DFT results

DFT-r2SCAN gives Ba3InCrO6 (R-3c) a net spin moment of 0.00 μB/atom.
DFT-HSE06 predicts that Na$_{3}$LaTa$_{4}$O$_{12}$F$_{2}$ (R-3m, no. 166) has a calculated minimum vertical gap between the valence and conduction bands of 5.36 eV.
DFT-r2SCAN predicts that the (10-14) surface of Ca3Ag2Al7 (R-3m) has a surface formation energy of 1.05 J/m^2.
r2SCAN+rVV10 predicts that Sm$_{2}$Cu$_{2}$Cd (P4/mbm, no. 127) has a volumetric mass density of 8.34 g cm⁻³, an energy above the lowest-energy combination of other phases of -3 meV per atom and a Fermi-level density of states of 0.82 per eV per atom.
DFT-r2SCAN gives Ca$_{2}$TiPt$_{7}$As$_{2}$P (I-4m2, no. 119) a net spin moment of 0.00 μB/atom.
r2SCAN+U+rVV10 predicts that orthorhombic CuGeO$_{3}$ (Pmma, no. 51) has a formation energy per atom of -1.45 eV/atom.
DFT-r2SCAN gives Nb5Ge3 (I4/mcm) an atomic volume of 16.8 Å3/atom.
DFT-r2SCAN predicts that delafossite AgNiO$_{2}$ (R-3m, no. 166) has an atomic volume of 11.3 Å3/atom. As measured, it has a volume of 11.45 Å³/atom (diffraction).
DFT-r2SCAN predicts that a neutral N vacancy in Y3AgN (Cmcm) (N-rich) has a formation energy of 3.82 eV.
DFT-r2SCAN predicts that CsGaO$_{2}$ (100) (Fd-3m, no. 227) (remark: perhaps lowered by a distortion) has a surface formation energy of 0.78 J/m^2.
r2SCAN+U gives the (010) surface of Ba2Ti5O9 (Pmm2) an E$_{ads}$(H) on an anion of 0.27 eV.
DFT-r2SCAN gives γ2-Cr$_{5}$Al$_{8}$ a net spin moment of 0.14 μB/atom.
DD-r2SCANH with spin-orbit coupling predicts that CsAlO$_{2}$ (Fd-3m, no. 227) has a difference between the lowest direct and fundamental band gaps (E$_{dir}$ − E$_{g}$) in DD-r2SCANH of 0.00 eV.
r2SCAN+rVV10 predicts that YbIn$_{2}$ (P6$_{3}$/mmc, no. 194) has an incompressibility of 53 GPa.
DFT-r2SCAN predicts that Ti$_{5}$Ir (Cmmm, no. 65) has a maximum local magnetic moment of 1.00 Bohr magnetons, a μ_0M_s of 0.00 T, an abs((N_↑ − N_↓)/(N_↑ + N_↓)) at E$_{F}$ of 0.00 % and an energetic preference for ferromagnetism over the lowest-lying alternative ordering of -21 meV per magnetic atom.
r2SCAN+rVV10 gives the (210) surface of AgCdSb (F-43m) a workfunction of 4.51 eV.
DFT-r2SCAN gives NiTi$_{6}$N$_{4}$ (Cmcm, no. 63) a net spin moment of 0.00 μB/atom.
PBE0 gives Lu$_{8}$Y$_{7}$FeO$_{16}$(O$_{2}$)$_{8}$ (Cm, no. 8) an atomic volume of 12.3 Å3/atom.
r2SCAN+rVV10, against HSE06's band edges predicts that Ga on Ge's site in Ge4SeS3 (P-1) has a depth of the defect's deepest level from the nearer band edge of 0.55 eV, a defect acceptor level above the valence band edge of 0.55 eV, a classical barrier for nonradiative carrier capture of 0.50 eV and an acceptor-related emission peak energy of 0.78 eV.
DFT-r2SCAN predicts that Ba$_{3}$Sr$_{2}$Ta$_{4}$O$_{15}$ (P-3m1, no. 164) has a net spin moment of 0.00 μB/atom.
r2SCAN+rVV10 predicts that the (11-22) surface of LuPt2Cu3 (P6/mmm) has a surface formation energy of 2.10 J/m^2.
DFT-r2SCAN gives Zr$_{23}$TcN$_{12}$ (Pmm2, no. 25) (without spin polarization) a formation energy per atom of -1.33 eV/atom.
r2SCAN+rVV10, against HSE06's band edges predicts that Sn-site vanadium in Zn$_{2}$Sn$_{2}$Sb$_{3}$As (C2, no. 5) has a defect acceptor level above the valence band edge of 0.04 eV and a depth of the defect's deepest level from the nearer band edge of 0.04 eV.
DFT-r2SCAN predicts that Nb3Se3S (P63/m) has an atomic volume of 20.9 Å3/atom.
r2SCAN+rVV10 predicts that ordered InSb$_{0.5}$As$_{0.5}$ (P-4m2, no. 115) has an incompressibility of 52 GPa.
r2SCAN+rVV10 predicts that Ti5N2 (C2/c) has a degree of elongation of the equilibrium particle shape of 1.08, a flatness of the Wulff construction of 1.03, a relative area of the most exposed facet family in the Wulff construction of 25 %, a surface energy weighted by Wulff facet area fractions of 2.599 J/m^2, a ΔE$_{f}$ (5 nm particle) of -0.994 eV/atom and a sphericity of the equilibrium crystal shape of 0.95.
r2SCAN+rVV10 predicts that Y$_{2}$O$_{2}$Te (I4/mmm, no. 139) has a net spin moment of 0.00 μB/atom.
the study of a defect (r2SCAN, against HSE06's band edges) predicts that a Fe interstitial defect (Fe$_\text{i}$) in HgGa$_{4}$Sb$_{4}$Te (R3m, no. 160) has a defect formation energy at mid-gap under the most favorable growth conditions of 1.59 eV and an energy to form the interstitial from its elemental reservoir at a mid-gap Fermi level of 1.59 eV.
DFT-PBEsol gives V$_{4}$As$_{3}$ (C2/m, no. 12) an atomic volume of 14.3 Å3/atom. When V4As3 (C2/m) is measured, the volume is 15.09 Å³/atom (diffraction).
r2SCAN+rVV10 gives CdIn4P4Se (R3m) a formation energy per atom of -0.41 eV/atom.
DFT-r2SCAN predicts that the (100) surface of NaGeSbO5 (C2/c) has a VBM depth below vacuum of 6.85 eV.
r2SCAN+rVV10 gives alpha-BaHf(PO$_{4}$)$_{2}$ an atomic volume of 14.6 Å3/atom.